DFT results

compound & symmetry & case & method & remark & computed band gap [eV] & experiment \\
\hline
olivine-type magnesium thioaluminate & - & - & GW (G0W0@r²SCAN) & - & 4.84 & optical gap 4.33 eV (at 13 K, by optical absorption, on a single crystal) \\
Tm$_{2}$AlTe & No. 63 & - & r²SCAN+rVV10 & 4f levels left out & 0.00 & - \\
PuGe3 & Pm-3m & - & r²SCAN & - & 0.00 & - \\
TeS2 & R-3m & - & HSE06+D3 & - & 0.73 & - \\
D019 Ti$_{3}$Sn & - & spin polarization neglected & r²SCAN & - & 0.00 & - \\
Ho$_{3}$ScO$_{6}$ & No. 148 & - & HSE & 4f levels left out & 6.09 & - \\
Sm$_{2}$SeS$_{2}$ & No. 71 & - & r²SCAN+rVV10 & 4f levels left out & 2.12 & - \\
Ba$_{3}$Ti$_{3}$O$_{8}$ & No. 63 & - & HSE & - & 1.15 & - \\
CdZn4S5 & P3m1 & - & HSE & - & 2.57 & CdZn4S5 (alloy, F-43m): band gap 3.25 eV (film, 190 nm, optical absorption) \\
Hf$_{2}$ZrGeO$_{8}$ & No. 121 & - & HSE & - & 6.01 & - \\
LiSrBS$_{3}$ & No. 62 & - & HSE & - & 3.40 & - \\
Ba6SrZr(BO3)6 & R-3 & - & HSE & - & 5.93 & - \\
RbHoTe$_{2}$ & No. 166 & - & HSE & 4f levels left out & 1.97 & - \\
CaPb$_{3}$Te$_{4}$ & No. 65 & - & HSE & - & 1.32 & - \\
TbMgGa$_{3}$ & No. 119 & - & r²SCAN & 4f levels left out & 0.00 & - \\
Hf12Sn3OsO32 & C2 & - & r²SCAN & - & 0.77 & - \\